| Crystal | Symmetry | Case | Theory | Remark | Result | experiment |
|---|---|---|---|---|---|---|
| trigonal bismuth copper sulfide (BiCuS₂) | P3m1, #156 | - | r2SCAN meta-GGA | - | atomic volume 21.6 Å³/atom | BiCuS2 (Pnma): volume = 21.81 Å³/atom (diffraction) |
| orthorhombic antimony sulfide bromide (SbSBr) | Pmc2₁, #26 | - | r2SCAN+D4 | - | ΔEf -0.45 eV per atom | - |
| orthorhombic Be₂BO₄H | Pbca, #61 | - | HSE06 hybrid DFT | - | calculated Eg 7.87 eV | - |
| PbFCl-type strontium bromide fluoride | - | - | r2SCAN meta-GGA | - | mass per unit volume 4.70 g/cc; E_hull (compound itself excluded from the hull) -60 meV atom⁻¹; cohesive energy Ec 4.72 eV per atom | - |
| CsPbI3 | P-1 | - | HSE06 hybrid DFT | - | calculated Eg 3.57 eV | - |
| Tl2GaF5 | P21/m | - | DFT (PBE) | - | atomic volume 20.5 Å³/atom | - |
| Mn5Pt4Sb4 | P-43m | - | DFT (PBE) | - | mass per unit volume 10.29 g/cc; E_hull (compound itself excluded from the hull) 118 meV atom⁻¹; cohesive energy Ec 4.28 eV per atom; density of states at the Fermi energy 0.20 per eV per atom | - |
| ThTa2N4 | Pmm2 | - | r2SCAN meta-GGA | - | calculated direct gap Eg^dir 0.14 eV | - |
| cubic iron(III) chloride (FeCl₃) | Im-3, #204 | - | r2SCAN+U+rVV10 | - | ΔEf -0.95 eV per atom | FeCl3 (BiI3 type, R-3): formation enthalpy = -95.46 kcal/mol (298 K) |
| tetragonal terbium nickel silicide (TbNi₂Si₂) | I4/mmm, #139 | - | DFT (PBE) | 4f moments left out | net magnetization 0.00 Bohr magnetons per atom | - |
| rhombohedral BiBa₂SbO₆ | R-3, #148 | non-spin-polarized | r2SCAN+rVV10 | - | mass per unit volume 7.49 g/cc; cohesive energy Ec 5.00 eV per atom | - |
| Sr4GeO6 | R-3c | - | HSE06 hybrid DFT | - | net magnetization 0.00 Bohr magnetons per atom | - |